Computed values

tetragonal barium titanium oxide [#99] was studied in DFT (PBEsol), where its mean atomic volume equals 12.8 A^3/atom. When it is measured, the volume is 12.85 Å³/atom (diffraction).
The (100) surface of SrCaTi2O6 [I-42m] (10.8 Å film) was studied in DFT (PBE), where its ionization potential equals 6.38 eV.
Within DFT (PBE), the (1 1 0) surface of orthorhombic Pt1 Sn4 [#68] (thickness t = 5.6 Å) (remark: doubtful: it includes the strain energy of another functional's geometry) is found to have a surface formation energy of 0.52 J m⁻².
Within DFT (PBEsol), the (110) surface of Ni [Fm-3m] (3.7 Å film) is found to have a net magnetic moment μ of 0.77 Bohr magnetons per atom.
Within rigid-ion Morse (force field), orthorhombic Ge1 O6 Sn1 Zn2 [#46] is found to have a highest Gamma-point phonon wavenumber of the calculated cell of 1014 1/cm.
The (100) surface of SnSiO4 [Pmn21] (7.5 Å film) was studied in RPBE, where its ionization potential equals 6.16 eV.
A neutral K vacancy in tetragonal K1 Mg1 P1 [#129] (24 atoms per supercell) was studied in DFT (r2SCAN) (remark: doubtful), where its net spin magnetization integrated over the cell equals 0.970 Bohr magnetons.
The (1 0 0) surface of monoclinic Ge1 Si3 [#12] (H-passivated thin film, t = 6.3 Å) was studied in DFT (PBE), where its electron affinity equals 3.38 eV.
The (0 1 0) surface of orthorhombic Co1 Ni1 Si2 [#26] (thickness t = 5.8 Å) was studied in DFT (PBE), where its density of states within about 0.2 eV of the Fermi energy equals 0.773 states/eV per atom.
Within r2SCAN+rVV10, a neutral Hf vacancy in HfTa2NbC4 [Cmmm] (32-atom cell, from the pure elements) (remark: doubtful: it includes the strain energy of another functional's geometry) is found to have a defect formation energy of 5.73 eV.
The (1 0 0) surface of tetragonal Ge1 O4 Si1 [#113] (thickness t = 6.5 Å) was studied in DFT (PBE), where its ionization potential equals 8.46 eV.
Within DFT (PBEsol), a freestanding sheet of monoclinic Nb1 S2 Se2 W1 [#8] (layer count 4) (remark: doubtful) is found to have a work function of 5.49 eV.